We ran SevenNet-0 (machine-learned potential) on Ga2BN2As (Imm2) and found that its bulk modulus is 104 GPa. When BaSb2O6 (P-31m) is calculated with r²SCAN, the volume is 15.8 Å³/atom. Experimentally, BaSb2O6 (P-31m) has a volume of 15.59 Å³/atom (294 K, diffraction). We ran rev-vdW-DF2 on Rh5Ge2Si(100) surface (Pbam) (thickness t = 8.1 Å) and found that its work function is 4.74 eV. When Hf3Ti2C2N3(010) surface (Imm2) (thickness t = 4.5 Å) is calculated with HSE12, the work function is 2.23 eV. When the neutral Se self-interstitial in Sc4CSe3 (Cmmm) (supercell of 32 atoms) is calculated with HSE, the density of states within about 0.4 eV of the Fermi level is 0.269 states/eV per atom. When a Hf dopant on a Ti site in ZrTi2H4 (Fd-3m) (1-in-16 replacement) is calculated with HSE (remark: doubtful: the k-points may have missed a band edge, or a crossing of bands), the calculated widest gap near the Fermi level is 0.284 eV and the calculated gap between filled and empty levels is 0.284 eV. When the (11-20) surface of Zr2InN (R-3m) (9.8 Å film) is calculated with GGA-PBEsol, the calculated band gap is 0.00 eV. When the neutral Si self-interstitial in low cristobalite (SiO2) (supercell of 24 atoms) is calculated with GGA-PBEsol, the reflectance at 589 nm is 6.443 %, the refractive index at 589 nm is 1.680, the extinction coefficient at 589 nm is 0.000, the refractive index at 193 nm is 1.730 and the extinction coefficient at 193 nm is 0.263. We ran r²SCAN on MgCd2S2Se (Imm2) and found that its volume is 25.6 Å³/atom. When NiPo(10-10) surface (P63/mmc) (thickness t = 14.4 Å) is calculated with HSE12s (remark: doubtful: it includes the strain energy of another functional's geometry), the surface energy is 0.41 J/m2. When an Au dopant on a Ni site (6-fold site) in LaNiIn (P31m) (1-in-9 replacement) is calculated with HSE, the density of states within about 0.4 eV of the Fermi level is 0.543 states/eV per atom. When a Pb substitutional (site 1 of 2) in Ge-III (1-in-48 replacement) is calculated with rVV10 (remark: doubtful: it includes the strain energy of another functional's geometry), the substitution energy is 0.83 eV. When neutral C on the Si site (site 5 of 5) in Si5C3 (P3m1) (in the silicon-rich limit, using a cell of 32 atoms) is calculated with HSE (remark: doubtful: it includes the strain energy of another functional's geometry), the formation energy is 3.74 eV. We ran HSE06+D3(BJ) on a Se dopant on a Si site in SiS2 (P21/c) (1-in-12 replacement) and found that its calculated widest gap near the Fermi level is 2.682 eV and its calculated gap between filled and empty levels is 2.682 eV. When V2CuGa (P21/m) is calculated with MACE-MPA-0 (machine-learned potential), the shear modulus (Hill average) is 48.89 GPa, the Young's modulus (Hill average) is 130.4 GPa, the Poisson's ratio (Hill average) is 0.334, the longitudinal speed of sound in a polycrystal is 5.174 km/s, the transverse speed of sound in a polycrystal is 2.586 km/s and the elastic Debye temperature is 364.1 K. We ran r²SCAN on Sc2In3 (P4/m) and found that its density of states within about 0.4 eV of the Fermi level is 0.646 states/eV per atom. We ran BEEF-vdW on a Sn dopant on a P site in BaNi2P2O8 (R-3) (1-in-8 replacement) (remark: not the ground state) and found that its calculated widest gap near the Fermi level is 1.093 eV and its calculated gap between filled and empty levels is 0.149 eV. We ran GGA-PBEsol on Sc3InGaN5 (Imm2) and found that its volume is 11.1 Å³/atom. When ordered Ta2.5Nb1.5N3 (C2/m) is calculated with GGA-PBEsol, the longitudinal speed of sound in a polycrystal is 6.396 km/s, the transverse speed of sound in a polycrystal is 3.477 km/s and the elastic Debye temperature is 509.9 K. When a Pb dopant on a vanadium site in spinel Mg2VO4 (1-in-4 replacement) is calculated with GGA-PBEsol, the density of states within about 0.4 eV of the Fermi level is 0.315 states/eV per atom, the spin polarisation near the Fermi level is 63.34 %, the net spin moment of the cell is 1.867 μB and the largest spin moment on one atom is 0.712 μB. When a (110) film of IrCoCuAl (about 8 Å thick, with Ni for the outermost Al) is calculated with LDA, the work function is 5.04 eV. We ran r²SCAN on Hf2Nb2VC5 (R3m) and found that its lattice constant a is 3.177 Å and its lattice constant c is 38.65 Å. We ran vdW-DF2 on a neutral vacancy on the Ba sublattice (next to 4 Pd and 8 Sn) in Ba2PdSn3 (Fmmm) (supercell of 24 atoms) and found that its density of states within about 0.4 eV of the Fermi level is 0.570 states/eV per atom. When CsFeI2Br (C2/m) is calculated with optB86b-vdW+U, the largest spin moment on one atom is 3.615 μB. We ran r²SCAN on C substituting for N (site 2 of 7) in HfZr4Ti2N7 (R3m) (14.3% C) and found that its density of states within about 0.4 eV of the Fermi level is 0.338 states/eV per atom. We ran r²SCAN on a neutral vacancy on the Ir sublattice in Fr3IrF6 (Fm-3m) (supercell of 40 atoms) and found that its net spin moment of the cell is 3 μB and its largest spin moment on one atom is 0.577 μB. When a Pb dopant on a Sb site in a sheet of CoSb2O3Br2 (25% Pb doping) is calculated with GGA-PBEsol (remark: not the ground state), the net spin moment of the cell is 7 μB and the largest spin moment on one atom is 2.559 μB. When TlInF3(110) surface (C2/m) (thickness t = 8.4 Å) is calculated with r2SCAN+SOC (remark: doubtful: it includes the strain energy of another functional's geometry), the surface energy is 0.24 J/m2. We ran GGA-PBEsol on an Au dopant on a Pd site (site 1 of 5) in MgHf3Pd12 (P4/mmm) (1-in-24 replacement) (remark: doubtful) and found that its density of states within about 0.4 eV of the Fermi level is 0.317 states/eV per atom. We ran r2SCAN+SOC on a W dopant on a Sc site (8-fold site) in Sc4Pt3Ag (R-3m) (1-in-16 replacement) (remark: doubtful: it includes the strain energy of another functional's geometry) and found that its substitution energy is 3.46 eV. When a Sb dopant on a Sn site in In3Sn (I4/mmm) (1-in-8 replacement) is calculated with r2SCAN+rVV10 (remark: doubtful), the density of states within about 0.4 eV of the Fermi level is 0.396 states/eV per atom. When a (110) film of Ru4RhAl5 (about 9 Å thick ({310} on the underlying cubic axes), with In for the outermost Al) is calculated with rev-vdW-DF2, the density of states within about 0.2 eV of the Fermi level is 0.863 states/eV per atom.